{"formula": "WMoS2Se2", "sg": "Cm", "case": "shear strain of +3.6% between the [010] and [001] directions", "xc": "PBE+D3(BJ)", "frequency of the lowest Γ-point optical mode (negative values denote imaginary frequencies) [cm^-1]": 116.7, "⟨ε∞⟩": 13.37, "mean long-wavelength refractive index": 3.656}
{"formula": "WReSe4", "sg": "P-6m2", "xc": "PBE+D3(BJ)", "DOS near EF (about ±0.2 eV) [states/eV per atom]": 0.549, "spin polarization near the Fermi level [%]": 10.97}
{"formula": "WReS3Te", "sg": "P3m1", "xc": "rev-vdW-DF2", "heat of formation [eV atom⁻¹]": -0.5}
{"formula": "Cu2CdO4", "sg": "Fd-3m", "xc": "SevenNet-0 (machine-learned potential)", "volume [Å3/atom]": 12}
{"formula": "Al2Cu", "sg": "I4/mmm", "case": "-2% uniaxial strain along [100]", "xc": "EAM (force field)", "elastic strain energy [meV per atom]": 3.662, "uniaxial stress (tension positive) [GPa]": -4.484}
{"formula": "Mn3NiSn2O8", "sg": "Imma", "xc": "DFT-r2SCAN", "largest local spin magnetic moment μ_spin [Bohr magnetons]": 4.500}
{"formula": "Pb4SSeTe2", "sg": "Pmm2", "case": "(010)-plane biaxial strain: +0.8%", "xc": "DFT-PBE", "remark": "doubtful", "me* [m_e]": 0.14}
{"formula": "LaGa2", "sg": "P6/mmm", "xc": "AM05", "DOS near EF (about ±0.2 eV) [states/eV per atom]": 0.552, "Fermi-surface average of vF [10⁵ m/s]": 4.689}
{"formula": "BaSi", "sg": "Cmcm", "xc": "DFT-r2SCAN", "volume [Å3/atom]": 32, "experiment": "volume 30.97 Å³/atom (diffraction)"}
{"formula": "tetragonal BaNi2As2", "sg": "I4/mmm", "case": "+1.5% axial strain in the [001] direction", "xc": "DFT-PBE", "DOS near EF (about ±0.2 eV) [states/eV per atom]": 0.783}
{"formula": "TlGaTe2", "case": "nanosheet", "xc": "DFT-HSE06", "calculated bandgap [eV]": 1.3}
{"formula": "GdGa3O6", "sg": "Cm", "case": "(001)-plane biaxial strain: +1.2%", "xc": "DFT-PBE", "net spin moment [μB per atom]": 0.7}
{"formula": "anti-Th3P4-type La4Bi3", "xc": "PET-OMAD-S (machine-learned potential)", "volume [Å3/atom]": 33}
{"formula": "fcc Fe", "xc": "DFT-PBE", "remark": "not the ground state; doubtful", "DOS near EF (about ±0.2 eV) [states/eV per atom]": 1.482, "c11 [GPa]": 338.2, "c12 [GPa]": 148.6, "Poisson's ratio (Voigt–Reuss–Hill average)": 0.227, "longitudinal sound velocity vl (polycrystalline) [km s⁻¹]": 6.740, "experiment": "C11 154 GPa (γ (fcc), single crystal, 1428 K, adiabatic, approximate), C12 122 GPa (γ (fcc), single crystal, 1428 K, adiabatic, approximate); Fe (Im-3m): longitudinal speed of sound 5900 m/s (298 K); Fe (α, bcc, Im-3m): Poisson's ratio 0.29"}
{"formula": "WTe2", "case": "nanosheet", "xc": "DFT-r2SCAN", "calculated bandgap [eV]": 1.1}
{"formula": "Hf2ZrNiSi4", "sg": "Pm", "xc": "PET-OMat-S (machine-learned potential)", "heat of formation [eV atom⁻¹]": -0.6}
{"formula": "anatase-type ZrO2", "sg": "I41/amd", "case": "(001)-plane biaxial strain: -1%", "xc": "rigid-ion Morse (force field)", "volume [Å3/atom]": 14, "experiment": "unstrained ZrO2 (P21/c): volume 11.70 Å³/atom (diffraction)"}
{"formula": "GaSe", "case": "nanosheet", "xc": "HSE06@PBE", "calculated bandgap [eV]": 2.7}
{"formula": "BaMn2P2", "sg": "I4/mmm", "xc": "SevenNet-0 (machine-learned potential)", "volume [Å3/atom]": 19}
{"formula": "BaNCSCl", "sg": "P21/m", "case": "-1.5% uniaxial strain along [010]", "xc": "DFT-PBE", "elastic strain energy [meV per atom]": 0.478, "uniaxial stress (tension positive) [GPa]": -0.400}
{"formula": "ordered Ge0.25Si0.75", "sg": "R3m", "case": "(0001) in-plane biaxial strain of +1.5%, no out-of-plane cell relaxation", "xc": "Tersoff (force field)", "elastic strain energy [meV per atom]": 6.461, "⟨σ∥⟩ (tension positive) [GPa]": 3.239}
{"formula": "W2MoSi6", "sg": "Fmmm", "case": "+1.6% axial strain in the [010] direction", "xc": "DFT-PBE", "DOS near EF (about ±0.2 eV) [states/eV per atom]": 0.102, "elastic strain energy [meV per atom]": 4.981, "uniaxial stress (tension positive) [GPa]": 7.248}
{"formula": "In2GaP3", "sg": "Imm2", "case": "-0.75% axial strain in the [100] direction", "xc": "DFT (LDA)", "unit-cell parameter a [Å]": 3.981, "lattice constant b [Å]": 12.06, "cell length c [Å]": 5.721, "calculated density [g/cc]": 4.744, "average nearest-neighbor distance ⟨dNN⟩ [Å]": 2.399, "smallest first-neighbour distance of phosphorus [Å]": 2.336}
{"formula": "GeAs2S2Te2", "sg": "Imm2", "xc": "DFT-r2SCAN", "longest Ge bond length in the first coordination shell [Å]": 2.226}
{"formula": "PNbS4", "sg": "Cm", "xc": "r2SCAN+D3(BJ)", "mh* (harmonic average over directions) [m_e]": 0.688}
{"formula": "3R-MoS2", "sg": "R3m", "xc": "r2SCAN+rVV10", "frequency of the lowest Γ-point optical mode (negative values denote imaginary frequencies) [cm^-1]": 287.6}
{"formula": "Ti2ZrSe6", "case": "nanosheet", "xc": "DFT-r2SCAN", "work function φ [eV]": 5.4}
{"formula": "CuAu-type LiBi", "xc": "LAK", "calculated bandgap [eV]": 0.0, "experiment": "band gap 0 eV (a metal, no gap)"}
{"formula": "GeC3O8", "sg": "C2", "case": "(001)-plane biaxial strain: +1.5%", "xc": "HSE06@PBE", "calculated bandgap [eV]": 6.5}
{"formula": "SiC", "sg": "Imm2", "xc": "HSE06@PBE", "calculated minimum direct band gap [eV]": 1.794, "experiment": "SiC (cubic, F-43m): smallest direct gap 6.0 eV (300 K)"}
{"formula": "B1 HfN", "xc": "DFT-PBE", "DOS near EF (about ±0.2 eV) [states/eV per atom]": 0.312}
{"formula": "Li2ZrTeO6", "sg": "R3", "xc": "DFT-PBE", "remark": "doubtful", "mh* (harmonic average over directions) [m_e]": 2.484}